Cu6CrO8 (space group No. 225) | r2SCAN+U | net magnetization: 0.13 μB per atom
BaFeAs2 (space group P21/m) | r2SCAN | largest local moment: 2.96 μ_B | magnetic polarization J: 0.00 T | magnitude of the spin polarization at the Fermi level: 0.0 % | FM stabilisation energy against the most favourable competing order: -313 meV per magnetic atom
TlInO2Cl2 (space group No. 13) | r2SCAN+rVV10 | net magnetization: 0.00 μB per atom
BiCuF6 (space group No. 1) | r2SCAN | heat of formation: -2.09 eV atom⁻¹
Cs2MnBr5 (space group P4/mmm) | PBE0 | DFT-PBE0 energy gap Eg: 2.21 eV
thiospinel CuIr2S4 (space group No. 227) | r2SCAN | cell volume per atom: 17.1 Å³ per atom [measured: volume = 17.05 Å³/atom (295 K, diffraction)]
CaBe2Ge2-type LaIr2Si2 | r2SCAN | ρ: 10.93 g/cm3 | energy above the lowest-energy combination of other phases: 23 meV per atom | cohesive energy: 6.61 eV atom⁻¹ | DOS(EF): 0.54 per eV per atom
PdGa (space group No. 221) | PBE | heat of formation: -0.56 eV atom⁻¹ [measured: PdGa (P213): formation enthalpy = -143.2 kJ/mol (powder, direct synthesis calorimetry)]